Calculated properties

According to r²SCANh, Ca₇BiGa₁₆Se₁₆S₁₆ (space group P2) has a calculated band-gap energy of 1.80 eV.
At the HSE06 level, niobia (space group P2₁2₁2) shows a calculated band-gap energy of 3.27 eV. Measurements on Nb2O5 (phase not stated) find a band gap of 3.4 eV (n-type).
According to r²SCAN+rVV10, RaTiN₂ (space group P2₁/c) has a calculated band-gap energy of 1.91 eV.
According to HSE06, Sr₅GeTe₃ (space group Cmcm) has a calculated band-gap energy of 0.62 eV.
At the HSE06 level, Tl2WO4 (space group C2) shows a calculated band-gap energy of 4.27 eV.
At the r2SCAN level, LiBa₂Sr₂AgSc₂HfO₈Te₂ (space group I4̄m2) shows a calculated band-gap energy of 2.32 eV.
At the HSE06 level, Li₃Nb₂VO₆ (space group Cmcm) shows a calculated band-gap energy of 1.89 eV.
At the G0W0 with spin-orbit coupling level, Ca₃Be₂As₂S₂ (space group R3̄m) shows a calculated band-gap energy of 2.03 eV.
At the r²SCAN+rVV10 level, Cs₂TeF₆ (space group Fm3̄m) shows a calculated band-gap energy of 4.51 eV.
At the HSE06 level, GaCH₃Te (space group C2) shows a calculated band-gap energy of 2.13 eV.
At the r2SCAN level, Ca₃LaFe₈As₈ (space group P222) shows a calculated band-gap energy of 0.00 eV.
At the r2SCAN level, TlCaB5O10 (space group P21/c) shows a calculated band-gap energy of 2.86 eV.
According to HSE06, spinel GeSi₂N₄ has a calculated band-gap energy of 4.66 eV.
At the r²SCAN+rVV10 level, K₃NaSn₂S₆ (space group C2/m) shows a calculated band-gap energy of 2.02 eV.
At the r2SCAN level, AcNiIrInGa (space group P4/nmm) shows a calculated band-gap energy of 0.00 eV.
According to HSE06, Sc₄Hf₃O₁₂ (space group P1) has a calculated band-gap energy of 6.01 eV.
At the HSE06 level, In3AlN4 (space group Cm) shows a calculated band-gap energy of 1.47 eV.
At the HSE06 level, Sr₂Si₃O₈ (space group P2₁/c) shows a calculated band-gap energy of 6.26 eV.
At the DD-RSH-CAM with spin-orbit coupling level, Ga₃VO₇ (space group R3m) shows a calculated band-gap energy of 6.73 eV.
At the DD-RSH-CAM with spin-orbit coupling level, LiBe₂GaSe₄ (space group I4̄) shows a calculated band-gap energy of 3.52 eV.
At the HSE06+D3 level, zinc-blende CdSe (space group F-43m) shows a calculated band-gap energy of 1.58 eV. Experimentally, CdSe (F-43m) has a band gap of 1.7 eV (sphalerite, 300 K, direct).
According to r2SCAN, Zn₂Ge₃O₈ (space group Cmc2₁) has a calculated band-gap energy of 2.45 eV.
According to HSE06, calcium magnesium nitride (space group P3̄m1) has a calculated band-gap energy of 3.30 eV. Experimentally, CaMg2N2 (P-3m1) has a band gap of 3.2 eV (trigonal P-3m1, powder, 300 K, diffuse reflectance).
According to r2SCAN, SrBeGeO4 (space group P63) has a calculated band-gap energy of 4.75 eV.